Simulation summary

Task: estimate the PBE result for ZnCNi3 [Pm-3m].
Answer: mean atomic volume 10.7 A^3/atom

In the lab, unstrained AlN (P63mc) shows a volume of 10.43 Å³/atom (diffraction).
Q: What does PET-MAD-S 1.6 (machine-learned potential) give for wurtzite AlN [P63mc] (-0.5% biaxial strain in the (0001) plane)?
A: The mean atomic volume is 10.3 A^3/atom.

Q: What does PBE give for monoclinic AuCuAl2 [P2/m]?
A: The mean atomic volume is 15.5 A^3/atom.

Measurements on TiO2 (I41/amd) find a volume of 11.17 Å³/atom (diffraction).
Q: What does PBEsol give for anatase TiO2 [I41/amd]?
A: The mean atomic volume is 11.3 A^3/atom.

Q: What does PET-OMAD-S (machine-learned potential) give for tetragonal Sc2InN3 [I4/mmm] (+2.4% uniaxial strain along [001])?
A: The mean atomic volume is 11.8 A^3/atom.

In the lab, AgInTe2 (I-42d) shows a volume of 33.02 Å³/atom (diffraction).
Q: What does PBEsol give for AgInTe2 [I-42d]?
A: The mean atomic volume is 33.0 A^3/atom.

Q: What does r²SCAN give for cubic Mg2FeF6 [Fm-3m]?
A: The mean atomic volume is 11.4 A^3/atom.

When Rb (Im-3m) is measured, the volume is 88.70 Å³/atom (90 K, diffraction).
Q: What does PET-OMat-S (machine-learned potential) give for Rb [Im-3m]?
A: The mean atomic volume is 90.2 A^3/atom.

Q: What does PBEsol give for cubic WRuGe2 [Fm-3m]?
A: The mean atomic volume is 14.3 A^3/atom.

Experimentally, LaH2 (Fm-3m) has a volume of 15.09 Å³/atom (diffraction).
Task: estimate the PET-MAD-S 1.6 (machine-learned potential) result for fluorite-type LaH2.
Answer: mean atomic volume 15.2 A^3/atom

Task: estimate the PET-OMat-S (machine-learned potential) result for trigonal WMoC [P3m1].
Answer: mean atomic volume 12.6 A^3/atom

Experimentally, unstrained VB2 (P6/mmm) has a volume of 7.93 Å³/atom (295 K, diffraction).
Task: estimate the r²SCAN result for AlB2-type VB2 [P6/mmm] (-0.75% uniaxial strain along [11-20]).
Answer: mean atomic volume 7.7 A^3/atom

Q: What does MACE-MPA-0 (machine-learned potential) give for tetragonal Ta2Be [I4/mcm]?
A: The mean atomic volume is 14.9 A^3/atom.

Q: What does MACE-MPA-0 (machine-learned potential) give for tetragonal WVC2 [P-4m2]?
A: The mean atomic volume is 11.8 A^3/atom.

When unstrained NaNO2 (Imm2) is measured, the volume is 13.83 Å³/atom (diffraction).
Task: estimate the MACE-MPA-0 (machine-learned potential) result for NaNO2 [Imm2] (+1% biaxial strain in the (010) plane).
Answer: mean atomic volume 14.2 A^3/atom

Q: What does PET-OMAD-S (machine-learned potential) give for cubic ordered Sr0.75Ca0.25F2 [Pm-3m]?
A: The mean atomic volume is 15.2 A^3/atom.